CrSiSe<sub>3</sub> (R-3, no. 148); DFT-LDA (remark: doubtful: it includes the strain energy of another functional's geometry); formation energy from the elements -0.39 eV per atom
Ag<sub>2</sub>CuAsTe<sub>4</sub> (I-4, no. 82); optB86b-vdW (remark: doubtful: it includes the strain energy of another functional's geometry); formation energy from the elements 0.06 eV per atom
Hg<sub>5</sub>ZnS<sub>3</sub>Se<sub>3</sub> (P3m1, no. 156); GGA-PBEsol; formation energy from the elements -0.25 eV per atom
Ga2CrTeO8 (Cmmm), +1.2% biaxial strain in the (001) plane; HSE; total magnetic moment per atom 0.17 μB/atom
ScO<sub>2</sub> (P4<sub>2</sub>/mnm, no. 136); r2SCAN+rVV10; volume 12.5 Å³/atom
CaH4O2Br2 (C2/m); DD-RSH-CAM; theoretical band-gap energy 8.31 eV
Na<sub>4</sub>SrCS (P-6m2, no. 187); DFT-LDA (remark: doubtful: it includes the strain energy of another functional's geometry); formation energy from the elements 0.06 eV per atom
Pt<sub>3</sub>Ni<sub>2</sub>GeSi<sub>4</sub> (Amm2, no. 38); rMS-RPBEl (remark: doubtful: it includes the strain energy of another functional's geometry); formation energy from the elements -0.33 eV per atom
L12 TiPd<sub>3</sub>, -3.6% uniaxial strain along [111]; WC+SOC; average DOS within approximately ±0.2 eV of the Fermi level 0.592 states/eV per atom; mean carrier speed at the Fermi energy 2.073 10⁵ m/s
Fe<sub>5</sub>Al<sub>3</sub> (Cmmm, no. 65), -0.75% uniaxial strain along [001]; HISS (remark: doubtful: the cells may be in different spin or electronic states, so their differences needn't come from the stated change); average DOS within approximately ±0.2 eV of the Fermi level 0.244 states/eV per atom; near-E<sub>F</sub> spin polarization -5.15 %; max. atomic spin moment m<sub>s</sub> 3.034 μ_B
Sn<sub>2</sub>Zn<sub>3</sub>Te<sub>2</sub>O<sub>3</sub> (P1, no. 1); GGA-PBEsol; bulk modulus B 48 GPa
hexachlorobenzene (C<sub>6</sub>Cl<sub>6</sub>), +1% biaxial strain in the (100) plane, other dimensions held; DFT-LDA (remark: doubtful); effective mass of electrons 4.85 m_0
Pd<sub>2</sub>Fe<sub>3</sub>Ni<sub>2</sub> (R3m, no. 160); SevenNet-0 (machine-learned potential); elastic stiffness constant C<sub>44</sub> 25.68 GPa; ν (Hill average) 0.353; polycrystalline longitudinal sound velocity 4.302 km/s; S-wave velocity of the polycrystalline material 2.049 km/s; Debye temperature Θ<sub>D</sub> from the average sound velocity 294.1 K
cubic PuAl<sub>3</sub>, +1.5% biaxial strain in the (001) plane; vdW-DF-cx+SOC; total magnetic moment per atom 0.00 μB/atom
Sr<sub>2</sub>Zn<sub>4</sub>Ga<sub>3</sub>Sn (P-4m2, no. 115), +2.4% biaxial strain in the (110) plane; optPBE-vdW; average DOS within approximately ±0.2 eV of the Fermi level 0.360 states/eV per atom
zircon-type YbAsO<sub>4</sub>, -3% uniaxial strain along [001]; HSE; cell length a 7.022 Å; unit-cell parameter c 6.035 Å; D<sub>calc</sub> 6.963 g/cm3; average nearest-neighbor distance ⟨d<sub>NN</sub>⟩ 1.779 Å; shortest Yb–X distance (X in the first shell) 2.267 Å; d<sub>max</sub> from Yb to its first coordination shell 2.320 Å; vs experimental value: unstrained YbAsO4 (I41/amd): a = 6.971, c = 6.243 Å (293 K, diffraction)
Al<sub>6</sub>Te<sub>2</sub>Se<sub>3</sub>S (P3m1, no. 156), +2% biaxial strain in the (0001) plane, other dimensions held; HSE06+D3; effective mass of electrons 0.45 m_0
Ta<sub>2</sub>SnSi<sub>3</sub>C<sub>6</sub> (P1, no. 1), on the lattice of Ge2SnSi3C6; r²SCAN; theoretical band-gap energy 0.00 eV
NbSn<sub>2</sub>S<sub>5</sub>Se (P3m1, no. 156), -1.5% uniaxial strain along [11-20]; r2SCAN+rVV10; volume 22.1 Å³/atom
Ir2CoNiAl4 (P4mm); GGA-PBEsol (remark: without LO-TO splitting); top zone-centre optical mode 449 cm^-1
CuAu-ordered CuInS<sub>2</sub>; GGA-PBEsol; min. optical phonon freq. at Γ (imag. as negative) 65.31 cm^-1; reflectivity at 589 nm 26.59 %; refractive index at 589 nm 2.853; extinction coefficient at 589 nm 0.836; refractive index at 193 nm 1.821; extinction coefficient at 193 nm 1.774; vs experimental value: CuInS2 (chalcopyrite, I-42d): refractive index = 2.6
Zr<sub>2</sub>Pt<sub>2</sub>GaBi (I-42d, no. 122), +1% biaxial strain in the (110) plane; r2SCAN+D3(BJ)-ATM; effective mass of electrons 0.83 m_0
Mg2ZnS2Te (Cmc21); GGA-PBEsol; theoretical minimum direct band gap 2.465 eV
CoW3 (Fm-3m); GGA-PBEsol; total magnetic moment per atom 0.33 μB/atom